According to mBJ, cubic PbZrO3 (space group Pm-3m) has a calculated E$_g$ (direct) of 3.477 eV. As measured, unstrained CaF2 (Fm-3m) has a volume of 13.59 Å³/atom (298 K, diffraction). At the PET-OMat-S (machine-learned potential) level, CaF2 (space group Fm-3m) (+1% uniaxial strain along [001]) shows an atomic volume of 14 Å³ per atom. At the GGA-PBE level, V$_3$Ni$_2$Ge (space group Fd-3m, #227) shows an atomic volume of 13 Å³ per atom. According to LDA, Co$_4$MgGe (space group P-6m2, #187) has a mean density of states in a window of roughly ±0.2 eV centred on E$_F$ of 1.696 states/eV per atom, an electron spin polarization in an energy window around E$_F$ of -59.49 % and a maximum site-projected spin moment of 1.249 μ_B. According to r²SCAN, PbHgF$_3$ (space group R3c, #161) (remark: doubtful: it includes the strain energy of another functional's geometry) has a formation energy of -1.8 eV per atom. At the GGA-PBEsol level, BaAg2PAs (space group I4mm) (on the lattice of BaCu2PAs) shows a mean density of states in a window of roughly ±0.2 eV centred on E$_F$ of 0.453 states/eV per atom. According to GGA-PBE, PbSn3O8 (space group Cmmm) has a formation energy of -1.2 eV per atom. At the RPBE+D3 level, ordered AlSe$_{0.625}$S$_{0.375}$ (space group P3m1, #156) shows a direction-averaged hole mass m$_h$ (harmonic mean) of 0.516 m0.